{"formula": "trigonal Ga2AlN3", "sg": "#156", "case": "under an applied pressure of 5 GPa", "xc": "r2SCAN", "volumetric change [%]": -2.330}
{"formula": "monoclinic HfV2S2Se3Te", "sg": "#8", "xc": "HSE06+D3(BJ)", "density of electronic states g(E) within roughly 0.4 eV on either side of the Fermi level [states/eV per atom]": 0.232, "spin polarization around the Fermi energy [%]": 8.94, "largest local magnetic moment (spin contribution) [Bohr magnetons]": 1.552, "energy relative to the composition-weighted average of Hf3S2Se3Te and V3S2Se3Te in their Cm forms [meV atom⁻¹]": 35.14}
{"formula": "tetragonal Ba2ZnAl", "sg": "#123", "xc": "PBEsol", "min. optical phonon freq. at Γ (imag. as negative) [cm⁻¹]": -28.29}
{"formula": "tetragonal Rb2ZnH4", "sg": "#139", "xc": "AM05", "min. optical phonon freq. at Γ (imag. as negative) [cm⁻¹]": -291.3}
{"formula": "orthorhombic Zr5In3", "sg": "#65", "xc": "PBEsol", "ΘD (elastic) [K]": 272.8}
{"formula": "tetragonal Cs2TeO4", "sg": "#139", "xc": "HSE06", "calculated electronic band gap [eV]": 2.62}
{"formula": "rhombohedral Sn2Ge3S2Se3", "sg": "#160", "case": "under an applied pressure of 2 GPa", "xc": "HSE06", "V/N [Å3/atom]": 22.9}
{"formula": "La2W4SiGe3C2", "sg": "I4mm", "case": "+1.6% uniaxial strain along [110]", "xc": "r2SCAN", "min. optical phonon freq. at Γ (imag. as negative) [cm⁻¹]": 40.48}
{"formula": "tetragonal NbRhNi", "sg": "#107", "case": "using the NbRhAu cell parameters", "xc": "r2SCAN", "mean nearest-neighbour distance [Å]": 2.721, "mean Ni-site bond distance (CN = 10) [Å]": 2.812}
{"formula": "orthorhombic Ga2Al2B3P7", "sg": "#44", "xc": "PBEsol", "remark": "without LO-TO splitting", "maximum zone-center phonon frequency (no LO-TO splitting) [cm⁻¹]": 681}
{"formula": "tetragonal Hf3ZrCN3", "sg": "#107", "case": "using the Hf3TiCN3 cell parameters", "xc": "TPSS", "density of electronic states g(E) within roughly 0.2 eV on either side of the Fermi level [states/eV per atom]": 0.254}
{"formula": "tetragonal MoPtAl2", "sg": "#123", "xc": "PET-MAD-S 1.6 (machine-learned potential)", "remark": "doubtful: it relaxed to a cell whose proportions differ from the given one's by over 8%", "bulk modulus B [GPa]": 181}
{"formula": "tetragonal Ta8AlGaGe2", "sg": "#89", "case": "(001) biaxial strain, ε = +1.2%", "xc": "HISS+SOC", "calculated electronic band gap [eV]": 0.00}
{"formula": "rock-salt TiC", "sg": "Fm-3m", "case": "+0.75% uniaxial strain along [001]", "measured": "unstrained TiC (Fm-3m): volume 10.13 Å³/atom (diffraction)", "xc": "GFN1-xTB (tight binding)", "V/N [Å3/atom]": 9.8}
{"formula": "orthorhombic HfVGe2", "sg": "#44", "xc": "LDA", "heat of formation [eV atom⁻¹]": -0.18}
{"formula": "orthorhombic Al6As5Sb", "sg": "#25", "xc": "r2SCAN", "ρ [g/cc]": 3.813, "mean nearest-neighbour distance [Å]": 2.475, "a-axis lattice constant [Å]": 4.075, "unit cell dimension b [Å]": 12.24, "c-axis length [Å]": 5.749, "mean Al-site bond distance (CN = 4) [Å]": 2.496}
{"formula": "monoclinic BeZn2SeTeS", "sg": "#8", "xc": "PBEsol", "heat of formation [eV atom⁻¹]": -0.61}
{"formula": "orthorhombic Ga2Al2PSb3", "sg": "#25", "xc": "r2SCAN", "remark": "without LO-TO splitting", "maximum zone-center phonon frequency (no LO-TO splitting) [cm⁻¹]": 407}
{"formula": "monoclinic TiO2", "sg": "#12", "measured": "TiO2 (phase not stated): static permittivity 100 (typical value)", "xc": "r2SCAN", "static dielectric constant κ": 53.2}
{"formula": "orthorhombic Ta2O5", "sg": "#59", "case": "+2% uniaxial deformation along [001]", "measured": "unstrained Ta2O5 (phase not stated): band gap 3.85 eV (crystalline)", "xc": "DSH", "calculated electronic band gap [eV]": 5.28}
{"formula": "tetragonal Mg2PbSiBi4", "sg": "#82", "xc": "r2SCAN+SOC", "calculated electronic band gap [eV]": 0.00}
{"formula": "cubic MgRuPdIn", "sg": "#216", "xc": "HSE06", "V/N [Å3/atom]": 15.9}
{"formula": "monoclinic Be3ZnSeTe3", "sg": "#6", "case": "(100) biaxial strain, ε = +2%", "xc": "HSE06", "min. optical phonon freq. at Γ (imag. as negative) [cm⁻¹]": 59.12}
{"formula": "tetragonal Li2ZnAsS4", "sg": "#121", "xc": "PBEsol", "V/N [Å3/atom]": 20.1}